Within PBEsol, Heusler Ni2MnSn [Fm-3m] is found to have a V/N of 13.2 Å^3/atom. In the lab, it shows a volume of 13.91 Å³/atom (diffraction). Ti2SrBaO6 [I4mm, #107] (biaxially strained by +1.2% in the (001) plane) was studied in PBE, where its V/N equals 13.0 Å^3/atom. Within LDA, cubic WO3 (biaxially strained by -0.8% in the (110) plane) (remark: doubtful) is found to have a V/N of 13.2 Å^3/atom. Experimentally, unstrained WO3 (P21/c) has a volume of 13.22 Å³/atom (diffraction). Within rigid-ion Morse (force field), Sr2TiSnO6 [P4/mmm] is found to have a V/N of 12.8 Å^3/atom. Within PET-OMAD-S (machine-learned potential), W3Ge2Si4 [Cm, #8] is found to have a V/N of 13.9 Å^3/atom. SiGe [P3m1, #156] (biaxially strained by -0.8% in the (0001) plane) was studied in Tersoff (force field), where its V/N equals 21.0 Å^3/atom. Within PET-OMAD-S (machine-learned potential), Mo3TiGe8 [Pm, #6] (uniaxial [100] strain of -1%) is found to have a V/N of 15.5 Å^3/atom. VWC2 [Pmm2, #25] was studied in PET-OMAD-S (machine-learned potential), where its V/N equals 9.7 Å^3/atom.